crystal  space group  system  method  remark  result  measured
Ni2V2O7  C2/c  -  EV93  not the ground state  magnetic moment per atom 0.36 μB/atom  -
Mn$_2$Ni$_9$Sb  P4/mmm  -  r²SCAN  -  DOS near E$_F$ (about ±0.4 eV) 0.593 states/eV per atom; spin polarization around the Fermi energy -26.75 %; highest spin magnetic moment among all atomic sites 3.596 Bohr magnetons  -
kesterite Cu2ZnSnSe4  I-4  +1.5% shear strain between [100] and [001]  HSEsol  -  computed lowest direct bandgap 0.682 eV  unstrained Cu2ZnSnSe4 (tetragonal, I-4): band gap = 1.0 eV
In$_3$BN$_3$Sb  P3m1  -  SCAN+rVV10  -  formation energy 0.12 eV/atom  -
MgZrTe2  P63/mmc  -  r²SCAN  -  atomic volume 25.3 Å³ per atom  -
TiNb$_3$CN$_3$  R3m  (10$\bar{1}$0) plane strained biaxially by -3%  PET-MAD-S 1.6 (machine-learned potential)  -  atomic volume 10.4 Å³ per atom  -
MgZrPd2  P63/mmc  -  r2SCAN+SOC  -  formation energy -0.66 eV/atom  -
Se  R-3m  -  HSE06+D3(BJ)  -  atomic volume 24.0 Å³ per atom  Se (P21/c): volume = 30.13 Å³/atom (diffraction)